rutile-type MnF2: theory against experiment

### Lattice thermal conductivity at 300 K
| source | value | notes |
|---|---|---|
| r2SCAN+U | 7.2 W/(m K) | calculated |
| lab | 7.7 W/(m K) | thermal conductivity, single crystal, along a, 300 K |

### Longitudinal speed of sound
| source | value | notes |
|---|---|---|
| PBEsol | 5.72 km/s | calculated |
| revTPSS | 5.65 km/s | calculated |
| vdW-DF2 | 5.66 km/s | calculated |
| r2SCAN | 5.88 km/s | calculated |
| LDA | 5.85 km/s | calculated |
| AM05 | 5.64 km/s | calculated |
| PBE+U | 5.62 km/s | calculated |
| PBE | 5.655 km/s | calculated |
| PET-OMat-S (machine-learned potential) | 5.673 km/s | calculated |
| r2SCAN+rVV10 | 5.76 km/s | calculated |
| BLYP | 5.62 km/s | calculated |
| optB86b-vdW | 5.69 km/s | calculated |
| revPBE | 5.46 km/s | calculated |
| vdW-DF-cx | 5.63 km/s | calculated |
| lab | 5.779 km/s | rutile, 300 K, Hill average of single-crystal constants, pulse ultrasonic |
| lab | 5.738 km/s | rutile, 298 K, isotropic Hill average from single-crystal elastic constants, resonance |
| lab | 5.742 km/s | rutile, 293 K, Hill average of single-crystal constants, pulse ultrasonic |
| lab | 5.777 km/s | rutile, 298 K, isotropic Hill average from single-crystal elastic constants, ultrasonic pulse |

### Poisson's ratio
| source | value | notes |
|---|---|---|
| PBE | 0.355 | calculated |
| HSE06 | 0.348 | calculated |
| optB88-vdW | 0.367 | calculated |
| B3LYP | 0.344 | calculated |
| PBE0 | 0.348 | calculated |
| r2SCAN+U | 0.357 | calculated |
| LDA | 0.384 | calculated |
| PBEsol | 0.367 | calculated |
| vdW-DF2 | 0.361 | calculated |
| rev-vdW-DF2 | 0.364 | calculated |
| vdW-DF-cx | 0.362 | calculated |
| r2SCAN | 0.366 | calculated |
| optB86b-vdW | 0.366 | calculated |
| r2SCANh | 0.36 | calculated |
| lab | 0.349 | rutile, 293 K, Hill average of single-crystal constants, pulse ultrasonic |
| lab | 0.343 | rutile, 298 K, Hill average from single-crystal elastic constants, resonance |
| lab | 0.346 | rutile, 298 K, Hill average from single-crystal elastic constants, ultrasonic pulse |
| lab | 0.341 | rutile, 300 K, Hill average of single-crystal constants, pulse ultrasonic |

### Band gap
| source | value | notes |
|---|---|---|
| GW (G0W0@r2SCAN) | 6.07 eV | calculated |
| PBEsol+U | 3.52 eV | calculated |
| HSE06 | 4.83 eV | calculated |
| PBE | 2.23 eV | calculated |
| rev-vdW-DF2 | 2.16 eV | calculated |
| G0W0@r2SCAN+U, on the r2SCAN+U structure | 6.53 eV | calculated |
| PBE0 | 5.57 eV | calculated |
| r2SCAN | 3.00 eV | calculated |
| LDA+U | 3.25 eV | calculated |
| vdW-DF-cx | 2.34 eV | calculated |
| mTASK, on the r2SCAN+U structure | 6.19 eV | calculated |
| PBEsol | 2.04 eV | calculated |
| r2SCAN0, on the r2SCAN+U structure | 6.08 eV | calculated |
| LDA | 1.70 eV | calculated |
| lab | 9.0 eV | rutile |

### Density
| source | value | notes |
|---|---|---|
| r2SCAN+rVV10 | 4 g/cm³ | calculated |
| HSE06 | 3.88 g/cm³ | calculated |
| PBE | 3.81 g/cm³ | calculated |
| PBEsol | 3.942 g/cm³ | calculated |
| r2SCAN | 3.953 g/cm³ | calculated |
| r2SCAN+U | 3.89 g/cm³ | calculated |
| HSE06+D3 | 3.97 g/cm³ | calculated |
| r2SCAN+U+rVV10 | 3.94 g/cm³ | calculated |
| lab | 3980 kg/m³, or 3.98 g/cm³ | tetragonal, 298 K |
| lab | 3.926 g/cm³ | rutile, 293 K, bulk density |
| lab | 3.891 g/cm³ | 298 K |

### Lattice constant a
| source | value | notes |
|---|---|---|
| r2SCAN+D4 | 4.854 Å | calculated |
| r2SCAN0 | 4.854 Å | calculated |
| PBE0 | 4.899 Å | calculated |
| r2SCAN+rVV10 | 4.844 Å | calculated |
| revPBE | 5.009 Å | calculated |
| LDA | 4.766 Å | calculated |
| HSEsol | 4.841 Å | calculated |
| vdW-DF3-opt2 | 4.874 Å | calculated |
| r2SCANh | 4.862 Å | calculated |
| HSE06 | 4.901 Å | calculated |
| r2SCAN | 4.867 Å | calculated |
| LAK | 4.879 Å | calculated |
| PBEsol | 4.857 Å | calculated |
| PBE | 4.937 Å | calculated |
| lab | 4.87 Å | rutile |

### Debye temperature
| source | value | notes |
|---|---|---|
| vdW-DF2 | 358 K | calculated |
| PBEsol | 370.4 K | calculated |
| HSE06 | 397 K | calculated |
| r2SCANh | 396 K | calculated |
| CHGNet 0.3.0 (machine-learned potential) | 350 K | calculated |
| PBE+U | 372 K | calculated |
| r2SCAN+rVV10 | 353 K | calculated |
| PBE0 | 398 K | calculated |
| r2SCAN | 386.7 K | calculated |
| r2SCAN+D4 | 367 K | calculated |
| PBE | 374.7 K | calculated |
| revPBE | 364 K | calculated |
| SCAN | 384 K | calculated |
| LDA | 358 K | calculated |
| lab | 367 K | rutile type, derived from elastic constants |
| lab | 397.6 K | rutile, 298 K, from elastic constants, from Hill average sound velocities at room temperature, resonance |
| lab | 402.7 K | rutile, 300 K, from elastic constants, Hill average of single-crystal constants, pulse ultrasonic |
| lab | 392.4 K | rutile, 293 K, from elastic constants, Hill average of single-crystal constants, pulse ultrasonic |

### Lattice constant c
| source | value | notes |
|---|---|---|
| revTPSS | 3.306 Å | calculated |
| vdW-DF3-opt2 | 3.3 Å | calculated |
| r2SCAN | 3.295 Å | calculated |
| PBEsol | 3.277 Å | calculated |
| PBE | 3.322 Å | calculated |
| HSE06 | 3.31 Å | calculated |
| rev-vdW-DF2 | 3.307 Å | calculated |
| LDA | 3.216 Å | calculated |
| vdW-DF2 | 3.368 Å | calculated |
| revPBE | 3.352 Å | calculated |
| PBE0 | 3.31 Å | calculated |
| OFR2 | 3.281 Å | calculated |
| rVV10 | 3.329 Å | calculated |
| RPBE | 3.362 Å | calculated |
| lab | 3.28 Å | rutile |
| lab | 3.31 Å | tetragonal |

### C13
| source | value | notes |
|---|---|---|
| optB88-vdW | 74.9 GPa | calculated |
| PBEsol | 78.4 GPa | calculated |
| B3LYP | 69.5 GPa | calculated |
| vdW-DF2 | 67.7 GPa | calculated |
| PBE0 | 73 GPa | calculated |
| PBE | 68.9 GPa | calculated |
| r2SCAN | 79.2 GPa | calculated |
| SCAN | 83 GPa | calculated |
| r2SCAN+rVV10 | 82.2 GPa | calculated |
| HSE06 | 72.5 GPa | calculated |
| optB86b-vdW | 75 GPa | calculated |
| RPBE | 58.8 GPa | calculated |
| r2SCAN0 | 80.6 GPa | calculated |
| LDA | 90.7 GPa | calculated |
| lab | 71 GPa | rutile, single crystal, resonance frequency |
| lab | 70.7 GPa | rutile, single crystal, 300 K, ultrasonic velocity |
| lab | 70.9 GPa | 295 K, average of earlier room-temperature measurements |
| lab | 72.6 GPa | single crystal, 200 K, ultrasonic velocity |

### Cohesive energy
| source | value | notes |
|---|---|---|
| RPA, on the r2SCAN+U structure | 4.21 eV/atom | calculated |
| PBE | 4.41 eV/atom | calculated |
| r2SCAN+rVV10 | 4.65 eV/atom | calculated |
| r2SCAN | 4.55 eV/atom | calculated |
| lab | 4.44 eV per atom | heats of formation |
| lab | 294 kcal/mol, or 4.25 eV per atom | total bonding energy per mole of formula units |